DFT results

According to DFT-r2SCAN, orthorhombic CuZnAl2GeAs3S2 [C222] has a calculated density of 4.34 g/cm³ and a cohesive energy Ec of 3.66 eV atom⁻¹.
According to RPBE, the (001) surface of monoclinic Li2FeCr3O8 [C2/m] (remark: on (001), nearest to Fe) has a ΔE‡(CO2* dissociation, RPBE) of 1.33 eV, a dissociative adsorption barrier of gas-phase CO2 (RPBE) of 1.09 eV, a dissociative chemisorption energy of CO2 with fragments on neighbouring sites at the RPBE level of 0.72 eV and a RPBE transition-state energy for CO2 dissociation of 1.09 eV.
According to r2SCAN+U, the (21-31) surface of rhombohedral Cu2MoO4 [R-3] (on: cation) has an energy change upon CO adsorption on a metal or metalloid ion of -1.39 eV, an energy change upon H2O adsorption on a metal or metalloid ion of -0.75 eV and a CO adsorption energy minus H2O adsorption energy on a metal/metalloid cation of -0.64 eV.
At the DFT-r2SCAN level, the (12-32) surface of rhombohedral Ca4PtO6 [R-3c] shows a γ_surf of 1.31 J m-2.
According to DFT-r2SCAN, the (001) surface of monoclinic Ba2Zr2TiO8 [Cm] has a γ_surf of 1.06 J m-2.
According to r2SCAN+rVV10, tetragonal CsAuI3 perovskite [I4/mmm] has a V/N of 40.5 Å3/atom. In experiments on it, the volume is 41.49 Å³/atom (297 K, diffraction).
According to DFT-r2SCAN, tetragonal Ag2WSe4 [I-42m] has a formation energy from the elements of -0.28 eV atom⁻¹.
According to a learned potential, on slabs that it relaxed and DFT didn't, CsTa20Te3Se5 [Cm] has a mean surface energy γ of the equilibrium morphology (slabs relaxed by ML force field, not by DFT) of 0.45 J m-2, a percentage area of the dominant form in the equilibrium habit, from slabs optimised with a machine-learned interatomic potential and not DFT of 79 %, an equilibrium crystal shape (ECS) flatness (slabs relaxed by ML potential, not DFT) of 7.32, an elongation of the Wulff polyhedron based on surface slabs relaxed by a machine-learned force field instead of DFT of 1 and an equilibrium morphology sphericity (slabs optimised by ML potential, not by DFT) of 0.52.
At the DFT-r2SCAN level, Sc6Ta3C6S2Cl [P-3m1] shows a calculated density of 6.68 g/cm³, an E_compound − E_competing phases of 0 meV per atom, a cohesive energy Ec of 6.88 eV atom⁻¹ and a total DOS at the Fermi energy of 0.24 per eV per atom.
At the DFT-r2SCAN level, the (203) surface of tetragonal Ba2LuGaSnO3 [P4/nmm] shows a γ_surf of 0.72 J m-2.
According to r2SCAN+U, tetragonal SnGe2O6 [P4_2/mnm] has a calculated density of 6.51 g/cm³.
At the r2SCAN+rVV10 level, NaSi [C2/c] shows a K0 of 24 GPa. In experiments on it, the bulk modulus is 24 GPa (powder, Murnaghan equation of state).
According to DFT-r2SCAN, trigonal ScHf3N4Te2 [P-3m1] has a K0 of 128 GPa.
At the vdW-DF-cx level, CsLi2NdAs2 [P-3m1] shows a calculated density of 4.73 g/cm³ and an E_compound − E_competing phases of 22 meV per atom.
According to r2SCAN+rVV10, against HSE06's band edges, an interstitial H atom in orthorhombic GaSiAs [Cmc2_1] has a donor ionisation energy (EC − ED) of 0.81 eV, an acceptor transition level relative to the valence band maximum of 0.54 eV, an ionisation energy of the defect's deepest level with respect to the closer band edge of 0.54 eV and a H⁺ interstitial formation energy at the valence band edge of 1.29 eV.
At the G0W0@r2SCAN, with spin-orbit coupling where it matters, averaged at 300 K, over all directions level, trigonal ZnHfN2 [P3m1] (start: r²SCAN, carriers: holes) shows an average hole effective mass (G0W0) of 0.62 m0.
According to DFT-r2SCAN, trigonal CaGaAlSiN4 [P3_1] has a calculated density of 4.03 g/cm³, an E_compound − E_competing phases of 70 meV per atom and a cohesive energy Ec of 5.28 eV atom⁻¹.
At the RPBE level, the (001) surface of ThRu2Si2 [I4/mmm] shows an adsorption energy of atomic hydrogen at the GGA-RPBE level of -0.10 eV.
At the r2SCAN+rVV10 level, Cs6GaSb3 [P21/m] shows a calculated density of 4.73 g/cm³, an E_compound − E_competing phases of -58 meV per atom and a cohesive energy Ec of 2.24 eV atom⁻¹.
At the r2SCAN+rVV10 level, the (110) surface of Ba2InSb2F [P42/mcm] shows a γ_surf of 0.60 J m-2.
According to DFT-HSE06, CsBaMgF5 [P4/nmm] has a theoretical smallest direct gap of 7.95 eV.
According to DFT-r2SCAN, tetragonal Ti3VReNiO [I4_1md] has a V/N of 13.1 Å3/atom.
According to DFT-r2SCAN, cubic Laves phase HfW2 has a weighted surface energy of the Wulff shape of 3.28 J m-2, an equilibrium morphology flatness of 1, a particle elongation (Gibbs–Wulff construction) of 1, a sphericity (Wulff construction) of 0.98 and a 5 nm particle formation energy of 0.291 eV atom⁻¹.
According to DFT-HSE06, BeGeP2 [I-42d] has a theoretical bandgap of 1.61 eV.